Simulation summary

LiSbS in P4/nmm was studied in HSE, where its computed E_gap equals 0.0 eV.
Within HSE, SrLi₂SiS₄ in #121 is found to have a computed E_gap of 3.8 eV. When it is measured, the band gap is 3.94 eV (powder, 295 K, diffuse reflectance).
InMg₂BiO₆ in #146 was studied in HSE, where its computed E_gap equals 2.6 eV.
Within HSE, BaSn3S4 in Pm is found to have a computed E_gap of 1.3 eV.
PtLa₂BaO₅ in #127 was studied in GW (G0W0@HSE06), where its computed E_gap equals 4.2 eV.
CrPb₃O₆ in #36 was studied in HSE, where its computed E_gap equals 2.4 eV.
Be₃ZnTe₄ in #215 was studied in HSE, where its computed E_gap equals 2.7 eV.
Within HSE, VAgP₂S₆ in #1 is found to have a computed E_gap of 1.8 eV.
Within HSE, KAgSe in P4/nmm is found to have a computed E_gap of 1.4 eV.
Within HSE, In2GeS in I-42d is found to have a computed E_gap of 0.6 eV.
InGaAsP in R3m was studied in r²SCAN, where its computed E_gap equals 0.3 eV.
Within HSE06+D3, Sn₄GeTe₄Se in #160 is found to have a computed E_gap of 0.3 eV.
half-Heusler SnNiTi in #216 was studied in HSE, where its computed E_gap equals 0.6 eV.
Within HSE, Pd₃Ca₂Si₅ in #72 is found to have a computed E_gap of 0.0 eV.
MgSi₇P₁₀ in #1 was studied in HSE, where its computed E_gap equals 1.8 eV.
Mg₂GeSiN₄ in #7 was studied in HSE, where its computed E_gap equals 4.9 eV.
Al₂CaSb₂O₇ in #155 was studied in r²SCAN, where its computed E_gap equals 3.7 eV.
Within HSE, mcbirneyite (V₂Cu₃O₈) is found to have a computed E_gap of 3.3 eV. Measurements on it find a band gap of 2.18 eV (powder, diffuse reflectance).
Within r²SCAN, calcite-type AlBO₃ is found to have a computed E_gap of 6.9 eV.
Within HSE, LiTlCl4 in C2/m is found to have a computed E_gap of 3.2 eV.
ThAsN in #11 was studied in HSE (remark: without spin-orbit coupling), where its computed E_gap equals 0.0 eV.
Within evGW0, Al₂GaP₃ in #9 is found to have a computed E_gap of 2.7 eV.
cubic antiperovskite Mg₃AsN was studied in r²SCAN, where its computed E_gap equals 2.1 eV.
CrSCl in #59 was studied in HSE, where its computed E_gap equals 1.9 eV.
SnLa₃O₆ in #148 was studied in HSE, where its computed E_gap equals 3.3 eV.
Ga₃Mn₅Ge₂ in #63 was studied in r²SCAN, where its computed E_gap equals 0.0 eV.
Ag2MnSiSe4 in Pmn21 was studied in HSE, where its computed E_gap equals 2.0 eV.
Within HSEsol, popovite (Cu₅O₁₀As₂) is found to have a computed E_gap of 3.1 eV.
Within HSE, Al₁₀MgO₁₆ in #8 is found to have a computed E_gap of 5.2 eV.
Within r2SCAN+rVV10, Hg2ZnS3 in Cmc21 is found to have a computed E_gap of 0.6 eV.
LiSiB in #216 was studied in r²SCAN, where its computed E_gap equals 0.3 eV.
Within HSE, TeSeO₄ in #46 is found to have a computed E_gap of 4.2 eV.